Task: estimate the TM result for Pd4Al3In5 (P-43m).
Answer: cell volume per atom 19.9 A^3/atom

Task: estimate the BLYP result for ScAlN2 (Pmmn) (-1.5% uniaxial strain along [100]).
Answer: cell volume per atom 10.2 A^3/atom

Task: estimate the HSE06+D3(BJ) result for Te2O2SeS (Pm).
Answer: cell volume per atom 18.3 A^3/atom

Task: estimate the DFT-r2SCAN result for FrKI2 (R-3m) (+3% (0001) biaxial strain).
Answer: cell volume per atom 54.2 A^3/atom

Task: estimate the DFT-HSE06 result for CaYAg2Ge2 (P-3m1).
Answer: cell volume per atom 22.0 A^3/atom

Q: What does PET-OMat-S+D3(BJ) (machine-learned potential) give for InGaP2 (P3m1)?
A: The cell volume per atom is 22.9 A^3/atom.

Q: What does DFT-HSE06 give for InAlPSb (P2221)?
A: The cell volume per atom is 27.2 A^3/atom.

Task: estimate the DFT-r2SCAN result for NaH2N (Pmmn).
Answer: cell volume per atom 9.4 A^3/atom
In experiments on NaH2N (Fddd), the volume is 11.79 Å³/atom (diffraction).

Q: What does DFT-r2SCAN give for ZrMoSi2 (Pmm2)?
A: The cell volume per atom is 16.5 A^3/atom.

Task: estimate the r²SCAN+D3(BJ) result for TiPt2SSe5 (P3m1).
Answer: cell volume per atom 21.2 A^3/atom

Q: What does r²SCAN+D3(BJ)-ATM give for PdCu2 (C2/m)?
A: The cell volume per atom is 12.6 A^3/atom.

Task: estimate the DFT-PBEsol result for CdCu6Si (P-6m2).
Answer: cell volume per atom 12.4 A^3/atom

Task: estimate the SevenNet-0 (machine-learned potential) result for CoPtCu2 (C2/m).
Answer: cell volume per atom 13.1 A^3/atom

Task: estimate the MACE-MPA-0 (machine-learned potential) result for LaScS3 (Cmcm).
Answer: cell volume per atom 22.2 A^3/atom

Task: estimate the SevenNet-l3i5 (machine-learned potential) result for Ca2La4Sn2PN (I4/mmm).
Answer: cell volume per atom 29.3 A^3/atom

Q: What does r²SCAN+D3(BJ)-ATM+SOC give for ZrTaSn2S8 (C2/m)?
A: The cell volume per atom is 23.2 A^3/atom.

Q: What does DFT-PBEsol give for Fe6SiGe2 (P-62m)?
A: The cell volume per atom is 11.7 A^3/atom.

Q: What does DFT-HSE06 give for Cd3Au3Ag2 (C2/m)?
A: The cell volume per atom is 18.6 A^3/atom.

Task: estimate the PET-OMAD-S (machine-learned potential) result for cubic Hf3N4 (I-43d) (+1.5% uniaxial strain along [110]).
Answer: cell volume per atom 10.5 A^3/atom
When unstrained Hf3N4 (I-43d) is measured, the volume is 10.75 Å³/atom (diffraction).

Task: estimate the SG4 result for PbSn3Se4 (Cmmm).
Answer: cell volume per atom 26.4 A^3/atom

Task: estimate the r²SCAN+D3(BJ) result for γ-nitrogen (N) (remark: doubtful: two programs disagree under rVV10).
Answer: cell volume per atom 21.1 A^3/atom

Q: What does HISS give for Hf2Ta2Al3 (P6/mmm)?
A: The cell volume per atom is 17.6 A^3/atom.

Q: What does DFT-PBEsol give for YBiO3 (R-3) (at 2 GPa)?
A: The cell volume per atom is 14.9 A^3/atom.

Q: What does DFT-PBEsol give for Ni3Al2Sn (P-3m1)?
A: The cell volume per atom is 12.9 A^3/atom.